Calculated properties

YB6 [Pm-3m], -2% biaxial strain in the (110) plane / DFT-PBEsol / volume per atom: 9.5 Å3/atom
CAuClSe [Cmcm], -1.5% biaxial strain in the (010) plane / r2SCAN+D3(BJ) / volume per atom: 25.7 Å3/atom
AlB6As7 [R3] / DFT-HSE06 / volume per atom: 14.7 Å3/atom
In [Pa-3] / WC / volume per atom: 26.5 Å3/atom; vs measured: In (I4/mmm): volume = 26.14 Å³/atom (diffraction)
B2 FeCo [Pm-3m] / DFT-HSE06 / volume per atom: 11.8 Å3/atom; vs measured: volume = 11.66 Å³/atom (diffraction)
CoRh3P4S4 [R3] / DFT-r2SCAN / volume per atom: 14.7 Å3/atom
RuRhCo2Al4 [I4/mmm] / DFT-HSE06 / volume per atom: 12.2 Å3/atom
Fe2Ni5Pd5 [Pmm2], Pmm2 order with 67% unlike pairs / DFT-r2SCAN / volume per atom: 12.8 Å3/atom
La4Rh2Cu3Au [Cm], +1% biaxial strain in the (001) plane / PET-MAD-S 1.6 (machine-learned potential) / volume per atom: 22.6 Å3/atom
MgGe2O5 [Cmcm] / MACE-MPA-0 (machine-learned potential) / volume per atom: 11.1 Å3/atom
Fe8Al3 [R-3m], spins ferromagnetic / DFT-r2SCAN / volume per atom: 12.1 Å3/atom
Xe [Im-3m] / r2SCAN+D3(BJ) / volume per atom: 62.7 Å3/atom
B2 LuZn [Pm-3m], -0.8% biaxial strain in the (001) plane / DFT-PBEsol / volume per atom: 20.1 Å3/atom; vs measured: unstrained LuZn (Pm-3m): volume = 21.27 Å³/atom (diffraction)
Hf3ZrS8 [R-3m] / rev-vdW-DF2 / volume per atom: 22.7 Å3/atom
VPt2Al4 [R-3m], +2% uniaxial strain along [1-100] / DFT-r2SCAN (remark: not the ground state) / volume per atom: 15.6 Å3/atom
In2Ga2AlSb5 [I-4m2] / DFT-HSE06 / volume per atom: 31.4 Å3/atom